Sr3O2Se (No. 139) | MACE-MPA-0 (machine-learned potential) | volume: 23 Å³/atom
Fe2CoNi (No. 123), under 5 GPa | MEAM (force field) (remark: doubtful: it relaxed to a cell whose proportions differ from the given one's by over 8%) | volume: 11 Å³/atom
TiTaGe4 (No. 22), +1% biaxial strain parallel to (100) | MACE-MPA-0 (machine-learned potential) | volume: 16 Å³/atom
Re3B (No. 63), under 12 GPa | DFT-PBE | volume: 12 Å³/atom; vs experimental value: Re3B (Cmcm) at ambient pressure: volume 12.21 Å³/atom (diffraction)
TiW2NbC4 (No. 25), under 5 GPa | DFT-r2SCAN | volume: 11 Å³/atom
ZnSnAs2 (No. 115) | PBE+D3(BJ) | volume: 26 Å³/atom; vs experimental value: ZnSnAs2 (I-42d): volume 25.04 Å³/atom (diffraction)
In2O (No. 224) | DFT-PBE | volume: 23 Å³/atom
CoAl3 (No. 221), +2.4% strain applied along the [111] axis | EAM (force field) | volume: 15 Å³/atom
fcc Pt | GFN1-xTB (tight binding) | volume: 17 Å³/atom; vs experimental value: volume 15.09 Å³/atom (diffraction)
GeTi3O8 (No. 149), -4.5% strain applied along the [0001] axis | PET-OMat-S+D3(BJ) (machine-learned potential) | volume: 22 Å³/atom
WMoS2Se2 (No. 156), +2% strain applied along the [11-20] axis | PET-OMAD-S+D3(BJ) (machine-learned potential) | volume: 18 Å³/atom
wurtzite AlAs | PET-MAD-S 1.6+D3(BJ) (machine-learned potential) | volume: 23 Å³/atom; vs experimental value: AlAs (F-43m): volume 22.67 Å³/atom (diffraction)